We ran vdW-DF-cx on pyrochlore yttrium dititanate and found that its heat of formation is -3.50 eV/atom. In experiments on Y2Ti2O7 (Fd-3m), the formation enthalpy is -3870 kJ/mol (powder, 298.15 K, oxide melt solution calorimetry).
We ran rVV10 on rhombohedral dibismuth tritelluride (space group R3̄m) and found that its isotropic shear modulus is 18.0 GPa, its isotropic Young's modulus is 45.3 GPa, its isotropic Poisson ratio ν is 0.257, its C11 is 64.4 GPa, its C12 is 17.9 GPa and its C13 is 21.4 GPa. Measurements on it find a shear modulus of 18 GPa (polycrystal, 300 K, resonant ultrasound), a Young's modulus of 47 GPa (polycrystal, 300 K, resonant ultrasound), a C11 of 68.5 GPa (280 K, ultrasound), a C12 of 21.77 GPa (single crystal, 300 K) and a C13 of 27.04 GPa (single crystal, 300 K).
We ran mBJ on monoclinic nickel diphosphide (at the r²SCAN equilibrium geometry) and found that its calculated smallest valence-to-conduction band separation at the same k-point is 0.59 eV. Experiment gives it a band gap of 0.5 eV (monoclinic, polycrystal, thermal gap, extrapolated to 0 K, resistivity versus temperature).
When YAl₂ (yttrium dialuminide) (space group Fd3̄m) is calculated with DFT-LDA, the mean atomic volume is 19.3 Å³/atom.
We ran HSEsol on DyFeO3 (space group Pnma) and found that its heat of formation is -2.86 eV/atom. Measurements on it find a formation enthalpy of -1370 kJ/mol (298.15 K, solid-state electrochemical cells and DSC).
When CdP₄ (cadmium tetraphosphide) (space group P2₁/c) is calculated with r2SCAN+rVV10, the energy required to separate the solid into free neutral atoms is 3.24 eV/atom.
We ran MS2 on α-germanium(II) telluride and found that its heat of formation is -0.06 eV/atom. As measured, it has a formation enthalpy of -7.8 kcal/mol (298 K).
When B2 YIr (space group Pm3̄m) is calculated with DFT (PBE), the mean atomic volume is 20.2 Å³/atom. When YIr (Pm-3m) is measured, the volume is 19.65 Å³/atom (diffraction).